Calculated properties

crystal & space group & theory & calculated band gap [eV] & experiment \\
\hline
layered monoclinic GeSe$_2$ & - & HSE06+D3 & 2.42 & band gap 2.5 eV (crystalline) \\
Mg3WN4 & I-42m & HSE06 & 4.15 & - \\
cubic SrNaP & F$\bar{4}$3m, cubic & r2SCAN & 2.06 & - \\
BeNiF6 & R-3 & HSE06 & 3.68 & - \\
MgAl2CS2 & P-3m1 & r²SCAN+rVV10 & 0.60 & - \\
CdInPS & R3m & HSE06+D3 & 1.68 & - \\
monoclinic BeCuAgSiTe$_4$ & Pc, monoclinic & HSE06+D3 & 1.70 & - \\
orthorhombic HfLi$_2$O$_3$ & Immm, orthorhombic & HSE06 & 5.68 & - \\
monoclinic InTe & C2/m, monoclinic & HSE06+D3 & 1.26 & InTe (I4/mcm): band gap 0.22 eV (polycrystal, optical absorption) \\
trigonal Al$_2$K$_2$Sb$_2$O$_9$ & P$\bar{3}$c1, trigonal & r2SCAN & 3.78 & - \\
Sr(VO)2(AsO4)2 & P212121 & r²SCAN+U & 1.41 & - \\
Cd3 Cu8 Ga1 Gd1 Ge3 Se12 Te4 & Cm & r²SCANh & 0.87 & - \\
orthorhombic RhBO$_3$ & Pnma, orthorhombic & HSE06 & 2.59 & - \\
rhombohedral HgCaRb$_2$F$_6$ & R3, rhombohedral & HSE06 & 5.21 & - \\
orthorhombic Mg$_2$Ba$_8$Li$_6$NF$_{23}$ & Pmmn, orthorhombic & HSE06 & 3.89 & - \\
orthorhombic GaRu$_3$As$_2$ & Pnma, orthorhombic & HSE06 & 0.00 & - \\
orthorhombic Cu$_{15}$Se$_8$ & Pmn2$_1$, orthorhombic & HSE06 & 0.00 & - \\
monoclinic HfCu$_2$I$_6$ & P2$_1$/c, monoclinic & DD-r²SCANH with spin-orbit coupling & 2.82 & - \\
tetragonal VLi$_2$KS$_4$ & I$\bar{4}$2m, tetragonal & r2SCAN & 1.55 & - \\
orthorhombic HfSb$_2$O$_5$ & Pbcn, orthorhombic & HSE06 & 3.25 & - \\
monoclinic HfThO$_4$ & C2/c, monoclinic & HSE06 & 6.45 & - \\
Ga20Nb4SiO40 & C2/m & r2SCAN & 1.03 & - \\
rhombohedral Ba$_8$NiTa$_{16}$O$_{87}$P$_{16}$ & R3, rhombohedral & HSE06 & 2.08 & - \\
double perovskite Sr2AlTaO6 & Fm-3m & DD-r²SCANH with spin-orbit coupling & 6.23 & - \\